When CsRbLi2O2 in Immm is calculated with HSE06 hybrid DFT, the calculated electronic band gap is 2.5 eV.

We ran HSE06 hybrid DFT on CuMgAlSe₃ in No. 8 and found that its calculated electronic band gap is 1.9 eV.

When TiH4As2O9 in I4 (start: r²SCAN) is calculated with GW (G₀W₀@r²SCAN), the calculated electronic band gap is 6.5 eV.

We ran HSE06 hybrid DFT on Tl₂PdCl₄ in No. 123 and found that its calculated electronic band gap is 2.1 eV.

We ran r2SCAN meta-GGA on scandium nickel borocarbide (ScNi₂B₂C) in No. 139 and found that its calculated electronic band gap is 0.0 eV. In the lab, it shows a band gap of 0 eV (a metal, no gap).

When BaRhSi in No. 62 is calculated with r2SCAN meta-GGA, the calculated electronic band gap is 0.0 eV.

When LiCaFeAs₂ in No. 10 is calculated with r2SCAN meta-GGA, the calculated electronic band gap is 0.6 eV.

We ran HSE06 hybrid DFT on Sc(CO₃)F in No. 51 and found that its calculated electronic band gap is 5.8 eV.

We ran HSE06 hybrid DFT on PdCl3 in Immm and found that its calculated electronic band gap is 0.2 eV.

We ran HSE06 hybrid DFT on yttrium sesquichloride (Y₂Cl₃) in No. 12 and found that its calculated electronic band gap is 1.2 eV. Experiment gives it an optical gap of 1.14 eV (at room temperature, from optical reflectance, on a pressed powder).

When Be₄WO₇ in No. 216 is calculated with HSE06 hybrid DFT, the calculated electronic band gap is 4.1 eV.

When Cd₂GeSiAs₄ in No. 82 is calculated with HSE06 hybrid DFT, the calculated electronic band gap is 1.0 eV.

We ran HSE06 hybrid DFT on ZnAlSbSe in No. 160 and found that its calculated electronic band gap is 1.0 eV.

When calcium hafnate (CaHfO₃) in No. 161 is calculated with G0W0 with spin-orbit coupling, the calculated electronic band gap is 7.0 eV.

When AuCd in No. 187 is calculated with r2SCAN meta-GGA, the calculated electronic band gap is 0.0 eV.

We ran HSE06 hybrid DFT on RbAsF₄ in No. 15 and found that its calculated electronic band gap is 4.5 eV.